Computed values

1. Co3Ni2Ru [P-3m1]: SevenNet-l3i5 (machine-learned potential) (remark: without LO-TO splitting) top zone-centre optical mode 333 1/cm
2. CoIrGe2Si2 [#166]: SevenNet-l3i5 (machine-learned potential) elastic constant C44 25.89 GPa
3. TiNbCu2 [#99]: optB88-vdW (remark: doubtful: it includes the strain energy of another functional's geometry) formation energy -0.01 eV/atom
4. VMoC2 [#123]: GGA-PBE lowest zone-center optical phonon frequency (negative if imaginary) 188.3 1/cm
5. MoS2, ultrathin sheet, -2.4% biaxial strain in its plane: REBO (force field) (remark: without LO-TO splitting) top zone-centre optical mode 506 1/cm
6. SnWO5 [#107]: LDA formation energy -2.00 eV/atom
7. Cs2SrV4O12 [#123], at 6 GPa: GGA-PBEsol atomic volume 16.8 Å^3/atom; vs observed: Cs2SrV4O12 (P4/mmm) at ambient pressure: volume = 18.41 Å³/atom (diffraction)
8. ordered Ta0.5Nb0.5C [#12]: GGA-PBEsol average DOS within approximately ±0.2 eV of the Fermi level 0.347 states/eV per atom
9. Pb3Mg2S3Se2 [#160]: PET-OMat-S (machine-learned potential) bulk modulus B 53 GPa
10. Nb2CN [#129], -0.8% uniaxial strain along [001]: GGA-PBE atomic volume 11.0 Å^3/atom
11. layered hexagonal ScN: LDA calculated E_gap 0.28 eV; vs observed: ScN (Fm-3m): band gap = 0.9 eV
12. LiAgO [#139]: r2SCAN+D3(BJ)-ATM atomic volume 13.0 Å^3/atom
13. SnGe6SeTe6 [#8]: GGA-PBE harmonic mean of the directional hole effective masses 0.265 m₀
14. Sr2CaF6 [Immm], +3.6% biaxial strain in the (001) plane: GGA-PBEsol maximum distance from F to its first-shell neighbors 3.125 angstrom, lattice strain perpendicular to the (001) planes -2.885 %
15. CaVAsO6 [#8], -1% biaxial strain in the (001) plane: LDA (remark: doubtful) electron band mass 4.21 m₀
16. PbSiGe2 [#115], -0.5% biaxial strain in the (001) plane: rev-vdW-DF2 average DOS within approximately ±0.2 eV of the Fermi level 0.124 states/eV per atom, ΔE vs. the undeformed cell 0.365 meV/atom, direction-averaged in-plane stress σ_ip (positive for tension) -0.419 GPa
17. Co5Ni2Cu [#156], on the lattice of Co5Ag2Cu: LDA (VWN) net magnetic moment μ 1.20 μB/atom
18. B2 PtTi [Pm-3m]: r²SCAN atomic volume 15.8 Å^3/atom; vs observed: volume = 16.26 Å³/atom (diffraction)
19. ordered Ge0.8Si0.2 [#12], -0.8% biaxial strain in the (100) plane: GFN1-xTB (tight binding) (remark: doubtful: the gap is so narrow that the bands may be crossed or inverted) calculated E_g^dir 0.641 eV; vs observed: Ge0.8Si0.2 (hexagonal (lonsdaleite, 2H) random alloy, P63/mmc): band gap = 0.57 eV (nanostructure, 4 K, photoluminescence)
20. WMo2 [#69]: GGA-PBEsol lowest zone-center optical phonon frequency (negative if imaginary) 131.9 1/cm
21. Y8Co5C12 [#12]: GGA-PBE largest on-site spin moment 0.000 μ_B
22. CdSnPSb [R3m]: PET-OMat-S (machine-learned potential) formation energy -0.04 eV/atom
23. InGaSe3 [C2/m]: GGA-PBEsol mean first-shell distance ⟨R⟩ for the Se site 2.612 angstrom
24. Y2GaSn2As [#38]: LDA calculated E_gap 0.00 eV
25. AgCoOS [#160]: MACE-MPA-0 (machine-learned potential) (remark: without LO-TO splitting) top zone-centre optical mode 318 1/cm
26. Cu2ScAlO4 [P-3m1]: LDA (VWN) calculated E_g^dir 2.177 eV
27. MgSnP2 [R3m]: HSE calculated E_gap 0.44 eV
28. SrH2 [#62], on the lattice of BaH2: r²SCAN VRH shear modulus G 13.14 GPa, E_Hill 29.15 GPa, isotropic Poisson ratio (VRH) 0.110, polycrystalline longitudinal sound velocity 3.336 km/s, polycrystalline shear wave velocity 2.209 km/s
29. Si5GeN8 [Pm], +1% biaxial strain in the (001) plane: PET-OMat-S (machine-learned potential) ΔE vs. the undeformed cell 2.906 meV/atom, direction-averaged in-plane stress σ_ip (positive for tension) 4.171 GPa
30. ordered GaP0.875Sb0.125 [#8]: GGA-PBE theoretical density 4.256 g cm⁻³, mean nearest-neighbor separation 2.393 angstrom, lattice parameter along the a axis 25.92 angstrom, length of lattice vector b 3.955 angstrom, unit cell dimension c 6.848 angstrom, β (conventional cell) 95.04 degrees
31. NbP [#194], on the lattice of VP: LDA calculated E_gap 0.00 eV; vs observed: unstrained NbP (I41md): band gap = 0 eV (a metal, no gap)
32. MgHf2Zr [#25]: SevenNet-0 (machine-learned potential) (remark: without LO-TO splitting) top zone-centre optical mode 203 1/cm